KZnB3O6 (P-1): calculated and measured properties

Volume: calculated: DFT (r2SCAN) 12.28 Å³/atom | lab: 12.24 Å³/atom (93 K, diffraction)